DFT results

1. Y2GaAlN4 (space group P3m1), at 3 GPa: SevenNet-0 (machine-learned potential) volume 14.8 Å³/atom
2. Na3LiS4 (space group P-3m1), -2.4% biaxial strain in the (0001) plane: HSE06@PBE computed band gap 2.25 eV
3. InLiSeTe (space group I212121): PBE hole mass (harmonic mean over directions) 0.390 m_e
4. CuAu-ordered GaSb0.5As0.5: PBE volume 26.8 Å³/atom
5. Ag3VO4 (silver orthovanadate) (space group P-1), (001) biaxial strain, ε = +1%: PET-OMAD-S (machine-learned potential) volume 14.1 Å³/atom; vs experiment: unstrained Ag3VO4 (C2/c): volume 14.58 Å³/atom (100 K, diffraction)
6. ordered Ga0.75Al0.25N (space group Pm), ordered Pm structure with 33% unlike-atom pairs: PBEsol volume 11.1 Å³/atom
7. NbTi5 (space group Pmmm), (010) biaxial strain, ε = +2.4%: optB88-vdW volume 17.3 Å³/atom
8. ZrGeTe4 (space group Cmc21), +0.75% [100]/[001] shear strain: LDA energy relative to the unstrained cell 0.104 meV/atom, shear stress 0.157 GPa
9. Hf4TiSe10, sheet: PBEsol ionization energy 5.32 eV
10. CuCo3 (space group P-6m2): PET-OMat-S (machine-learned potential) lowest optical phonon at the zone centre (negative if imaginary) 87.98 cm⁻¹
11. hexagonal rhenium diboride (space group P63/mmc), -2% uniaxial strain parallel to [1-100]: r2SCAN lowest optical phonon at the zone centre (negative if imaginary) 153.1 cm⁻¹
12. MnB4 (space group Pnnm), spins ferromagnetic: MS2 net magnetic moment 0.13 μB/atom
13. TiLiO2 (space group P4/mmm): vdW-DF volume 9.1 Å³/atom
14. Al2NP (space group P-4m2), ordered Pm structure with 67% unlike-atom pairs: r2SCAN density 2.775 g/cm³, mean distance to the nearest neighbour 2.063 Å
15. In2GaSb2As (space group P3m1): SevenNet-0 (machine-learned potential) elastic constant C44 12.80 GPa
16. Li4ClI3 (space group Cm), at 0.5 GPa: SevenNet-l3i5 (machine-learned potential) volume 29.2 Å³/atom
17. ordered GaSe0.75S0.25 (space group P-6m2): LDA (remark: doubtful: it includes the strain energy of another functional's geometry) formation energy -0.58 eV/atom
18. In3Ga2Al3P8 (space group Cm): r2SCAN (remark: doubtful) mean electron effective mass 0.37 m_e
19. GeCSe4 (space group C2): PBE formation energy 0.28 eV/atom
20. LaBi2 (space group Cmce), -1% biaxial strain in the (010) plane: PBEsol lattice constant a 6.487 Å, lattice constant b 6.484 Å, lattice constant c 17.87 Å, density 9.840 g/cm³, mean distance to the nearest neighbour 3.202 Å, shortest distance from La to its first shell of neighbours 3.278 Å
21. VYMg2O6 (space group Cc): PBE formation energy -2.71 eV/atom
22. Ta4C3N (space group Fmm2), +3.38% [100]/[010] shear strain: PBEsol density of states at the Fermi level 0.612 states/eV per atom, energy relative to the unstrained cell 5.294 meV/atom, shear stress 4.506 GPa
23. GaSBr (space group Pmmn): rVV10 formation energy -0.78 eV/atom
24. ordered PbS0.5Se0.5, two-dimensional (2D) nanosheet, +1% in-plane biaxial strain: revPBE electron affinity 3.02 eV
25. Cd2V2O7 (cadmium pyrovanadate) (space group C2/m): HSE06 computed smallest direct gap 4.180 eV
26. Ti3TaSi2Ge2 (space group Pmmm): PBE volume 15.8 Å³/atom
27. Cu2Ni (space group I4/mmm): PET-OMat-S (machine-learned potential) volume 11.4 Å³/atom
28. GaTe (gallium monotelluride) (space group F-43m): r2SCAN (remark: doubtful: it includes the strain energy of another functional's geometry) energy relative to the P-6m2 structure 394.4 meV/atom
29. NiO (nickelous oxide) (space group Fm-3m), (001) biaxial strain, ε = +1.5%: LDA (remark: not the ground state) density of states within about 0.2 eV of the Fermi level 0.971 states/eV per atom, mean Fermi velocity 4.054 10⁵ m/s, largest spin moment on one atom 0.001 μB, spin polarisation near the Fermi level -12.40 %; vs experiment: unstrained NiO (Fm-3m): ordered moment 2.2 μB (for Ni, 300 K, magnetic X-ray scattering)
30. PbSi3C2Ge2 (space group Cmm2): SCAN (remark: doubtful: it includes the strain energy of another functional's geometry) formation energy 0.45 eV/atom
31. NiAu2Fe (space group P4/mmm): EAM (force field) (remark: without LO-TO splitting) highest zone-center phonon frequency 205 cm-1
32. ordered Sn0.5Si0.25Ge0.25O2 (space group Pmmm), (001) biaxial strain, ε = +1%: PBEsol energy relative to the unstrained cell 3.503 meV/atom, mean in-plane stress, positive in tension 5.662 GPa